DFT results

| Compound | Space group | System | Method | Remark | Result | experiment |
|---|---|---|---|---|---|---|
| shandite-type Pd<sub>3</sub>Pb<sub>2</sub>Se<sub>2</sub> | - | - | r2SCAN meta-GGA | - | lattice constant a (hexagonal axes) 5.999 Å; lattice constant c (hexagonal axes) 14.642 Å | - |
| layered hexagonal (held flat) Zn0.67Mg0.33O with Ga on 12.5% of the cation sites and compensating vacancies on 6.25% of the cation sites | - | stress-free, one quasi-random Zn23Mg16Ga6O48 cell | r2SCAN meta-GGA | not checked against measurements | lattice constant a 3.440 Å; lattice constant c 4.313 Å | - |
| TiO<sub>2</sub> (rutile) | - | (111)-oriented C2 film, biaxial misfit strain u<sub>m</sub> = +2%, parent rutile cell axes ordered a ≤ b | r2SCAN+rVV10 | not checked against measurements; functionals give different space groups | lattice constant a 4.649 Å; lattice constant b 4.649 Å; lattice constant c 2.951 Å; volume per formula unit 31.87 Å³; largest deviation of a cell angle from 90° 1.3 degrees | - |
| zinc-blende-type GaN alloyed with Er at a cation fraction of 41.7% | - | fully relaxed, single Ga<sub>28</sub>Er<sub>20</sub>N<sub>48</sub> SQS | r2SCAN meta-GGA | not checked against measurements | lattice constant a 4.792 Å | - |
| hafnium-alloyed rutile TiO<sub>2</sub> containing 1 Hf in place of Ti per 8 formula units | - | coherent (101) epitaxy on MoO<sub>2</sub>, film symmetry P1, in the basis of the undistorted rutile cell | r2SCAN+rVV10 | not checked against measurements; for one orientation of the dopants | lattice constant a 4.635 Å; lattice constant b 4.848 Å; lattice constant c 2.963 Å; volume per formula unit 33.26 Å³; largest deviation of a cell angle from 90° 2.0 degrees | - |
| Pca2_1 ZrO<sub>2</sub>:(Ga,Sc) with 3.12% Ga and 3.12% Sc on the cation sublattice and 1.56% charge-compensating V_O on the O sublattice | - | fully relaxed, single Zr<sub>30</sub>GaScO<sub>63</sub> SQS | HSE06 hybrid DFT | not checked against measurements | lattice constant a 5.257 Å; lattice constant b 5.051 Å; lattice constant c 5.084 Å | - |
| wurtzite AlN | - | (0001) film at +1% biaxial strain | DFT (PBEsol) | not checked against measurements | lattice constant a 3.144 Å; lattice constant c 4.952 Å | - |
| Mg/Nb co-doped rocksalt GaN with 8.33% Mg and 4.17% Nb on the cation sites | - | fully relaxed, single Ga<sub>42</sub>Mg<sub>4</sub>Nb<sub>2</sub>N<sub>48</sub> SQS | r2SCAN meta-GGA | not checked against measurements | lattice constant a 4.244 Å | - |
| anatase TiO2 with 1 Hf for Ti in 8 formula units | - | stress-free, space group P-42m, the ideal anatase cell's axes a ≤ b | DFT-LDA | not checked against measurements | lattice constant a 3.767 Å; lattice constant b 3.767 Å; lattice constant c 9.617 Å; volume per formula unit 34.12 Å³ | - |
| LiCu<sub>2</sub>Sn | P6<sub>3</sub>/mmc | - | r2SCAN meta-GGA | - | lattice constant a 4.281 Å; lattice constant c 7.556 Å | a = 4.307, c = 7.62 Å (powder X-ray diffraction) |
| layered hexagonal (held flat) GaN with Sc on 8.33% of the cation sites | - | clamped to the wurtzite phase's (0001) plane at -1% biaxial strain, one quasi-random Ga44Sc4N48 cell | r2SCAN meta-GGA | not checked against measurements | lattice constant a 3.180 Å; lattice constant c 5.245 Å | - |
| layered hexagonal (held flat) AlN with Mg on 12.5% of the cation sites and Ti on 12.5% of the cation sites | - | stress-free, one quasi-random Al36Mg6Ti6N48 cell | r2SCAN meta-GGA | not checked against measurements | lattice constant a 3.349 Å; lattice constant c 4.184 Å | - |
| AlN in the flat-layer P6_3/mmc-type hexagonal structure (planarity imposed), with Ca on 8.33% and Si on 8.33% of cation sites | - | epitaxially strained to the (0001) plane of the wurtzite phase at +1% biaxial strain, single Al<sub>40</sub>Ca<sub>4</sub>Si<sub>4</sub>N<sub>48</sub> SQS | r2SCAN meta-GGA | not checked against measurements | lattice constant a 3.176 Å; lattice constant c 4.426 Å | - |
| wurtzite GaN co-doped with Zn (8.33% of cation sites) and Ti (8.33% of cation sites) | - | fully relaxed, single Ga<sub>40</sub>Zn<sub>4</sub>Ti<sub>4</sub>N<sub>48</sub> SQS | r2SCAN+rVV10 | not checked against measurements | lattice constant a 3.196 Å; lattice constant c 5.174 Å | - |
| Y-doped rocksalt Al<sub>0.67</sub>Sc<sub>0.33</sub>N with 8.33% of the cation sites substituted | - | fully relaxed, single Al<sub>28</sub>Sc<sub>16</sub>Y<sub>4</sub>N<sub>48</sub> SQS | r2SCAN meta-GGA | not checked against measurements | lattice constant a 4.308 Å | - |
| wurtzite AlN co-doped with Ca (16.7% of cation sites) and Ti (16.7% of cation sites) | - | (0001) thin film under +2% biaxial strain, one quasirandom Al<sub>32</sub>Ca<sub>8</sub>Ti<sub>8</sub>N<sub>48</sub> supercell | DFT-LDA | not checked against measurements | lattice constant a 3.294 Å; lattice constant c 4.928 Å | - |
| La-substituted Al<sub>0.75</sub>Sc<sub>0.25</sub>N in the layered hexagonal phase, kept flat, with La at 8.33% cation-site occupancy | - | epitaxially strained to the (0001) plane of the wurtzite phase at +2% biaxial strain, single Al<sub>32</sub>Sc<sub>12</sub>La<sub>4</sub>N<sub>48</sub> SQS | r2SCAN meta-GGA | not checked against measurements | lattice constant a 3.362 Å; lattice constant c 4.597 Å | - |
| polar orthorhombic (Pca21) ZrO2 with Er on 6.25% of the cation sites and compensating vacancies on 1.56% of the O sites | - | (111) film at +2% biaxial strain, one quasi-random Zr30Er2O63 cell | DFT-LDA | not checked against measurements | lattice constant a 5.253 Å; lattice constant b 5.071 Å; lattice constant c 5.091 Å | - |
| Li<sub>2</sub>Pt | P6/mmm | - | RPBE | the lattice has imaginary phonons at 295 K in one or more functionals | lattice constant a 4.2541 Å; lattice constant c 2.7018 Å | a = 4.189, c = 2.663 Å (powder X-ray diffraction) |
| GaN (wurtzite), B content 8.33% of cation sites | - | (0001) thin film under 0% biaxial strain, one quasirandom Ga<sub>44</sub>B<sub>4</sub>N<sub>48</sub> supercell | DFT (PBEsol) | not checked against measurements | lattice constant a 3.130 Å; lattice constant c 5.102 Å | - |
| Al<sub>0.83</sub>Sc<sub>0.17</sub>N (wurtzite), Lu content 4.17% of cation sites | - | fully relaxed, single Al<sub>38</sub>Sc<sub>8</sub>Lu<sub>2</sub>N<sub>48</sub> SQS | DFT (PBEsol) | not checked against measurements | lattice constant a 3.211 Å; lattice constant c 5.021 Å | - |
| D024 TiPt<sub>3</sub> | P6<sub>3</sub>/mmc | - | r2SCAN meta-GGA | - | lattice constant a 5.550 Å; lattice constant c 9.041 Å | a = 5.52, c = 9.029 Å (D0_24, Ni3Ti type) |
| Cr-doped rocksalt AlN with 41.7% of the cation sites substituted | - | fully relaxed, single Al<sub>28</sub>Cr<sub>20</sub>N<sub>48</sub> SQS | DFT-LDA | not checked against measurements; an electronic state is unsure | lattice constant a 4.025 Å | - |
| ZrO<sub>2</sub> (polar orthorhombic, No. 29) doped with Sc on 6.25% of cation sites and F on 3.12% of anion sites | - | fully relaxed, single Zr<sub>30</sub>Sc<sub>2</sub>O<sub>62</sub>F<sub>2</sub> SQS | r2SCAN+rVV10 | not checked against measurements | lattice constant a 5.267 Å; lattice constant b 5.058 Å; lattice constant c 5.087 Å | - |
| Ti-alloyed polar Pca2₁ HfO<sub>2</sub> with Ti on 6.25% of cation sites | - | (001) thin film under +1% biaxial strain, one quasirandom Hf<sub>30</sub>Ti<sub>2</sub>O<sub>64</sub> supercell | DFT (PBEsol) | not checked against measurements | lattice constant a 5.271 Å; lattice constant b 5.049 Å; lattice constant c 5.001 Å | - |
| wurtzite GaN co-doped with Zn (16.7% of cation sites) and Zr (16.7% of cation sites) | - | (0001) thin film under +2% biaxial strain, one quasirandom Ga<sub>32</sub>Zn<sub>8</sub>Zr<sub>8</sub>N<sub>48</sub> supercell | DFT-LDA | not checked against measurements | lattice constant a 3.303 Å; lattice constant c 5.073 Å | - |
| sphalerite-type GaN with Sr and Zr occupying 8.33% and 8.33% of the cation sublattice, respectively | - | fully relaxed, single Ga<sub>40</sub>Sr<sub>4</sub>Zr<sub>4</sub>N<sub>48</sub> SQS | DFT (PBEsol) | not checked against measurements | lattice constant a 4.614 Å | - |
| perovskite CaTiO3 with 1 Y for Ti and 1 interstitial H in 8 formula units | - | lowest arrangement found, stress-free, space group P1, pseudocubic axes a ≤ b ≤ c | DFT-LDA | not checked against measurements | lattice constant a 3.797 Å; lattice constant b 3.831 Å; lattice constant c 3.840 Å; volume per formula unit 55.83 Å³; mean bond angle at the anions that join octahedra 149.6 degrees; largest deviation of a cell angle from 90° 1.9 degrees | - |
| cubic (B1) Al<sub>0.75</sub>Sc<sub>0.25</sub>N with 6.25% Ca on the cation sublattice and 2.08% compensating vacancies on the N sublattice | - | fully relaxed, single Al<sub>33</sub>Sc<sub>12</sub>Ca<sub>3</sub>N<sub>47</sub> SQS | r2SCAN meta-GGA | not checked against measurements | lattice constant a 4.237 Å | - |
| ZnO (wurtzite), Mg content 50% of cation sites | - | fully relaxed, single Zn<sub>24</sub>Mg<sub>24</sub>O<sub>48</sub> SQS | HSE06 hybrid DFT | not checked against measurements | lattice constant a 3.260 Å; lattice constant c 5.158 Å | - |
| Sr-doped rocksalt ZnO with 4.17% of the cation sites substituted | - | fully relaxed, single Zn<sub>46</sub>Sr<sub>2</sub>O<sub>48</sub> SQS | DFT (PBEsol) | not checked against measurements | lattice constant a 4.305 Å | - |
| perovskite-structured BaSnO<sub>3</sub> | - | (110) film at 0% biaxial strain, space group Pm-3m, pseudocubic axes a ≤ b | r2SCAN+rVV10 | not checked against measurements | lattice constant a 4.121 Å; lattice constant b 4.121 Å; lattice constant c 4.121 Å; volume per formula unit 69.98 Å³; mean bond angle at the anions that join octahedra 180.0 degrees | - |